{"compound": "hexagonal Sc₅Sn₃", "space_group": "No. 193", "method": "r2SCAN", "relative volume increase due to zero-point motion [% of volume]": 0.41, "equilibrium volume at room temperature [Å³ per atom]": 23.67, "theoretical density at a temperature of 300 K [g/cc]": 5.09, "static bulk modulus [GPa]": 76, "bulk modulus B at 0 K [GPa]": 75, "bulk modulus B at room temperature [GPa]": 73, "experiment": "volume 22.85 Å³/atom (diffraction)"}
{"compound": "Ti2CN", "space_group": "P4/mmm", "method": "r2SCAN", "relative volume increase due to zero-point motion [% of volume]": 0.77, "equilibrium volume at room temperature [Å³ per atom]": 9.88, "theoretical density at a temperature of 300 K [g/cc]": 5.11, "static bulk modulus [GPa]": 281, "bulk modulus B at 0 K [GPa]": 274, "bulk modulus B at room temperature [GPa]": 271}
{"compound": "cubic titanium trialuminide", "method": "r2SCAN", "relative volume increase due to zero-point motion [% of volume]": 0.70, "equilibrium volume at room temperature [Å³ per atom]": 15.68, "theoretical density at a temperature of 300 K [g/cc]": 3.41, "static bulk modulus [GPa]": 116, "bulk modulus B at 0 K [GPa]": 113, "bulk modulus B at room temperature [GPa]": 111, "experiment": "TiAl3 (I4/mmm): density 3.4 g/cm³, bulk modulus 97 GPa (ultrasonic pulse echo)"}
{"compound": "antiperovskite Mn₃PdN", "method": "r2SCAN", "relative volume increase due to zero-point motion [% of volume]": 0.73, "equilibrium volume at room temperature [Å³ per atom]": 12.79, "theoretical density at a temperature of 300 K [g/cc]": 7.41, "static bulk modulus [GPa]": 134, "bulk modulus B at 0 K [GPa]": 130, "bulk modulus B at room temperature [GPa]": 127, "experiment": "volume 12.60 Å³/atom (diffraction)"}
{"compound": "A15 Mo3Al", "space_group": "Pm-3n", "method": "r2SCAN", "relative volume increase due to zero-point motion [% of volume]": 0.33, "equilibrium volume at room temperature [Å³ per atom]": 15.22, "theoretical density at a temperature of 300 K [g/cc]": 8.59, "static bulk modulus [GPa]": 235, "bulk modulus B at 0 K [GPa]": 232, "bulk modulus B at room temperature [GPa]": 229, "experiment": "density 8.2 g/cm³"}
{"compound": "L10 NiCu", "space_group": "P4/mmm", "method": "r2SCAN", "relative volume increase due to zero-point motion [% of volume]": 0.58, "equilibrium volume at room temperature [Å³ per atom]": 11.04, "theoretical density at a temperature of 300 K [g/cc]": 9.19, "static bulk modulus [GPa]": 190, "bulk modulus B at 0 K [GPa]": 185, "bulk modulus B at room temperature [GPa]": 179}
{"compound": "orthorhombic Ti₂GeSi₃", "space_group": "No. 20", "method": "r2SCAN", "relative volume increase due to zero-point motion [% of volume]": 0.64, "equilibrium volume at room temperature [Å³ per atom]": 14.60, "theoretical density at a temperature of 300 K [g/cc]": 4.79, "static bulk modulus [GPa]": 139, "bulk modulus B at 0 K [GPa]": 136, "bulk modulus B at room temperature [GPa]": 133}
{"compound": "tetragonal Cr₅B₃", "space_group": "No. 140", "method": "r2SCAN", "relative volume increase due to zero-point motion [% of volume]": 0.65, "equilibrium volume at room temperature [Å³ per atom]": 9.10, "theoretical density at a temperature of 300 K [g/cc]": 6.67, "static bulk modulus [GPa]": 309, "bulk modulus B at 0 K [GPa]": 302, "bulk modulus B at room temperature [GPa]": 299, "experiment": "volume 9.18 Å³/atom (diffraction)"}
{"compound": "luzonite Cu₃AsS₄", "method": "r2SCAN", "relative volume increase due to zero-point motion [% of volume]": 0.72, "equilibrium volume at room temperature [Å³ per atom]": 18.37, "theoretical density at a temperature of 300 K [g/cc]": 4.45, "static bulk modulus [GPa]": 80, "bulk modulus B at 0 K [GPa]": 78, "bulk modulus B at room temperature [GPa]": 76, "experiment": "density 4.478 g/cm³ (luzonite, X-ray density); Cu3AsS4 (Pmn21): volume 18.46 Å³/atom (diffraction)"}
{"compound": "cubic Fe₁₃Ge₃", "space_group": "No. 221", "method": "r2SCAN", "relative volume increase due to zero-point motion [% of volume]": 0.59, "equilibrium volume at room temperature [Å³ per atom]": 12.20, "theoretical density at a temperature of 300 K [g/cc]": 8.03, "static bulk modulus [GPa]": 154, "bulk modulus B at 0 K [GPa]": 152, "bulk modulus B at room temperature [GPa]": 149}
{"compound": "cubic cobalt metal", "space_group": "No. 225", "method": "r2SCAN", "relative volume increase due to zero-point motion [% of volume]": 0.43, "equilibrium volume at room temperature [Å³ per atom]": 10.94, "theoretical density at a temperature of 300 K [g/cc]": 8.94, "static bulk modulus [GPa]": 208, "bulk modulus B at 0 K [GPa]": 205, "bulk modulus B at room temperature [GPa]": 201, "experiment": "volume 11.13 Å³/atom (291 K, diffraction), density 8.7 g/cm³ (α, fcc, high-temperature phase), bulk modulus 187 GPa (fcc)"}
{"compound": "γ-MoNi₃", "method": "r2SCAN", "relative volume increase due to zero-point motion [% of volume]": 0.42, "equilibrium volume at room temperature [Å³ per atom]": 11.65, "theoretical density at a temperature of 300 K [g/cc]": 9.70, "static bulk modulus [GPa]": 254, "bulk modulus B at 0 K [GPa]": 249, "bulk modulus B at room temperature [GPa]": 244, "experiment": "volume 11.90 Å³/atom (diffraction)"}
{"compound": "hexagonal LaPt₂B", "space_group": "No. 180", "method": "r2SCAN", "relative volume increase due to zero-point motion [% of volume]": 0.34, "equilibrium volume at room temperature [Å³ per atom]": 17.93, "theoretical density at a temperature of 300 K [g/cc]": 12.50, "static bulk modulus [GPa]": 134, "bulk modulus B at 0 K [GPa]": 131, "bulk modulus B at room temperature [GPa]": 126, "experiment": "volume 17.38 Å³/atom (diffraction)"}
{"compound": "orthorhombic MgNiGe", "space_group": "No. 62", "method": "r2SCAN", "relative volume increase due to zero-point motion [% of volume]": 0.63, "equilibrium volume at room temperature [Å³ per atom]": 15.17, "theoretical density at a temperature of 300 K [g/cc]": 5.68, "static bulk modulus [GPa]": 106, "bulk modulus B at 0 K [GPa]": 103, "bulk modulus B at room temperature [GPa]": 100, "experiment": "volume 15.25 Å³/atom (293 K, diffraction)"}
{"compound": "tetragonal Ag₂CuSbS₄", "space_group": "No. 121", "method": "r2SCAN", "relative volume increase due to zero-point motion [% of volume]": 0.55, "equilibrium volume at room temperature [Å³ per atom]": 22.59, "theoretical density at a temperature of 300 K [g/cc]": 4.86, "static bulk modulus [GPa]": 61, "bulk modulus B at 0 K [GPa]": 60, "bulk modulus B at room temperature [GPa]": 59}
{"compound": "cubic Zr₆Co₇Al₁₆", "space_group": "No. 225", "method": "r2SCAN", "relative volume increase due to zero-point motion [% of volume]": 0.52, "equilibrium volume at room temperature [Å³ per atom]": 15.06, "theoretical density at a temperature of 300 K [g/cc]": 5.29, "static bulk modulus [GPa]": 137, "bulk modulus B at 0 K [GPa]": 135, "bulk modulus B at room temperature [GPa]": 132}
{"compound": "AlTi4N3", "space_group": "P63/mmc", "method": "r2SCAN", "relative volume increase due to zero-point motion [% of volume]": 0.73, "equilibrium volume at room temperature [Å³ per atom]": 11.37, "theoretical density at a temperature of 300 K [g/cc]": 4.76, "static bulk modulus [GPa]": 211, "bulk modulus B at 0 K [GPa]": 205, "bulk modulus B at room temperature [GPa]": 203, "experiment": "volume 11.33 Å³/atom (diffraction), density 4.7 g/cm³ (413 MAX phase), bulk modulus 216 GPa (MAX phase)"}
{"compound": "orthorhombic platinum monogermanide", "method": "r2SCAN", "relative volume increase due to zero-point motion [% of volume]": 0.34, "equilibrium volume at room temperature [Å³ per atom]": 16.61, "theoretical density at a temperature of 300 K [g/cc]": 13.38, "static bulk modulus [GPa]": 159, "bulk modulus B at 0 K [GPa]": 156, "bulk modulus B at room temperature [GPa]": 150, "experiment": "volume 16.08 Å³/atom (diffraction)"}
{"compound": "D03 Fe₃Co", "method": "r2SCAN", "relative volume increase due to zero-point motion [% of volume]": 0.56, "equilibrium volume at room temperature [Å³ per atom]": 11.56, "theoretical density at a temperature of 300 K [g/cc]": 8.13, "static bulk modulus [GPa]": 195, "bulk modulus B at 0 K [GPa]": 191, "bulk modulus B at room temperature [GPa]": 186}
{"compound": "cubic Ni₃Cu", "space_group": "No. 221", "method": "r2SCAN", "relative volume increase due to zero-point motion [% of volume]": 0.57, "equilibrium volume at room temperature [Å³ per atom]": 10.83, "theoretical density at a temperature of 300 K [g/cc]": 9.19, "static bulk modulus [GPa]": 205, "bulk modulus B at 0 K [GPa]": 200, "bulk modulus B at room temperature [GPa]": 194}
{"compound": "orthorhombic ZrCuSi", "space_group": "No. 62", "method": "r2SCAN", "relative volume increase due to zero-point motion [% of volume]": 0.47, "equilibrium volume at room temperature [Å³ per atom]": 15.58, "theoretical density at a temperature of 300 K [g/cc]": 6.49, "static bulk modulus [GPa]": 155, "bulk modulus B at 0 K [GPa]": 152, "bulk modulus B at room temperature [GPa]": 149}
{"compound": "tetragonal pentatungsten trisilicide", "space_group": "No. 140", "method": "r2SCAN", "relative volume increase due to zero-point motion [% of volume]": 0.32, "equilibrium volume at room temperature [Å³ per atom]": 14.38, "theoretical density at a temperature of 300 K [g/cc]": 14.48, "static bulk modulus [GPa]": 285, "bulk modulus B at 0 K [GPa]": 282, "bulk modulus B at room temperature [GPa]": 278, "experiment": "density 14.54 g/cm³ (W5Si3 type)"}
{"compound": "damiaoite (PtIn₂)", "method": "r2SCAN", "relative volume increase due to zero-point motion [% of volume]": 0.31, "equilibrium volume at room temperature [Å³ per atom]": 22.13, "theoretical density at a temperature of 300 K [g/cc]": 10.62, "static bulk modulus [GPa]": 107, "bulk modulus B at 0 K [GPa]": 106, "bulk modulus B at room temperature [GPa]": 102, "experiment": "volume 21.48 Å³/atom (diffraction), density 10.94 g/cm³ (damiaoite)"}
{"compound": "epsilon-titanium(II) oxide", "method": "r²SCAN+U", "relative volume increase due to zero-point motion [% of volume]": 0.95, "equilibrium volume at room temperature [Å³ per atom]": 10.62, "theoretical density at a temperature of 300 K [g/cc]": 4.99, "static bulk modulus [GPa]": 189, "bulk modulus B at 0 K [GPa]": 182, "bulk modulus B at room temperature [GPa]": 179, "experiment": "TiO (Fm-3m): volume 9.89 Å³/atom (diffraction); TiO (cubic, Fm-3m): density 4.93 g/cm³"}